With WC, we obtain for trigonal silver aluminum sulfide (AgAlS2) (P3m1) (-3% (0001) biaxial strain) a cell volume per atom of 17.2 Å3/atom. Experiment gives unstrained AgAlS2 (P3m1) a volume of 18.14 Å³/atom (diffraction). Calculations on orthorhombic In4AlP4Sb (Imm2) (under uniaxial strain of +0.75% in the [010] direction) with DFT-HSE06 yield a cell volume per atom of 26.3 Å3/atom. With DFT-r2SCAN, we obtain for MgZn2O3 (I4/mmm) (+0.8% biaxial strain in the (001) plane) a cell volume per atom of 9.7 Å3/atom. Calculations on rhombohedral WTi5 (R32) with EAM (force field) yield a cell volume per atom of 17.7 Å3/atom. Calculations on rhombohedral Hf2Cr3Mn (R-3m) (under uniaxial strain of +3.6% in the [11-20] direction) with AM05 yield a cell volume per atom of 14.2 Å3/atom. With DFT-HSE06, we obtain for CdZn4Se4Te (R3m) (-0.8% biaxial strain in the (11-20) plane) a cell volume per atom of 25.1 Å3/atom. Calculations on orthorhombic LaLu3O6 (Pmn2_1) with SevenNet-0 (machine-learned potential) yield a cell volume per atom of 12.9 Å3/atom. With r2SCAN+SOC, we obtain for orthorhombic Ti2CN (Pnnm) a cell volume per atom of 9.9 Å3/atom. Calculations on monoclinic Sc2SnSe2S2 (Cm) with r2SCAN+SOC yield a cell volume per atom of 25.0 Å3/atom. With DFT-PBEsol, we obtain for Ta3Nb3As3Sb2P (C2) (at 6 GPa) a cell volume per atom of 17.4 Å3/atom. Calculations on SrBeSbH (P3m1) with DFT-r2SCAN yield a cell volume per atom of 19.3 Å3/atom. With DFT-PBEsol, we obtain for rhombohedral ordered In0.75Al0.25N (R3m) a cell volume per atom of 14.2 Å3/atom. With rigid-ion Morse (force field), we obtain for post-perovskite calcium stannate (under uniaxial strain of +2% in the [100] direction) a cell volume per atom of 12.3 Å3/atom. Measurements on unstrained CaSnO3 (Pm-3m) find a volume of 10.97 Å³/atom (diffraction). Calculations on tetragonal Fe2Co3Pt (P4mm) with EAM (force field) (remark: doubtful: it relaxed to a cell whose proportions differ from the given one's by over 8%) yield a cell volume per atom of 11.5 Å3/atom. With DFT-PBEsol, we obtain for tetragonal NaPtAgGe2 (I-4m2) a cell volume per atom of 19.2 Å3/atom. With MEAM (force field), we obtain for cubic PdAl2 (Fm-3m) (+2.4% (001) biaxial strain) a cell volume per atom of 16.0 Å3/atom. With DFT-PBEsol, we obtain for tetragonal LiNiP (P4/nmm) a cell volume per atom of 13.0 Å3/atom. With r2SCAN+SOC, we obtain for tetragonal Ag3BiSe4 (I-42m) a cell volume per atom of 28.3 Å3/atom. With DFT-PBEsol, we obtain for tetragonal Mo7Ag (P4/mmm) a cell volume per atom of 15.5 Å3/atom. Calculations on cubic NiCuTe (F-43m) (-2% (001) biaxial strain) with DFT-PBEsol yield a cell volume per atom of 16.0 Å3/atom. With DFT-PBEsol, we obtain for As3GaN4 (P-4m2) a cell volume per atom of 13.6 Å3/atom. With DFT-HSE06, we obtain for orthorhombic CaAg2GeS4 (I222) a cell volume per atom of 22.4 Å3/atom. With DFT-HSE06, we obtain for cubic HfRuFeGe (F-43m) a cell volume per atom of 14.1 Å3/atom. With DFT-r2SCAN, we obtain for tetragonal Cd3HgTl4Cl4 (I-42m) (+2.4% (001) biaxial strain) a cell volume per atom of 30.5 Å3/atom. With DFT-r2SCAN, we obtain for monoclinic Ba4Zn2SbAsBi2 (Cm) a cell volume per atom of 37.2 Å3/atom. Calculations on trigonal Be3Cd3Se2Te4 (P3m1) with DFT-PBEsol yield a cell volume per atom of 26.0 Å3/atom. Calculations on rhombohedral GaAuBi2 (R3m) with r2SCAN+D4 yield a cell volume per atom of 31.7 Å3/atom. Calculations on trigonal Pt4ZrS5Se5 (P3m1) with r2SCAN+D3(BJ) yield a cell volume per atom of 20.7 Å3/atom. Calculations on rhombohedral Hf2WAl3 (R-3m) with r2SCAN+SOC yield a cell volume per atom of 17.4 Å3/atom. With SevenNet-l3i5 (machine-learned potential), we obtain for tetragonal Mg3Ir2Ag (P4/mmm) a cell volume per atom of 15.8 Å3/atom. With DFT-r2SCAN, we obtain for tetragonal WFeIrRh (I-4m2) a cell volume per atom of 13.9 Å3/atom. Calculations on orthorhombic ordered K0.75Rb0.25Cl (Cmmm) with MACE-MPA-0 (machine-learned potential) yield a cell volume per atom of 33.9 Å3/atom.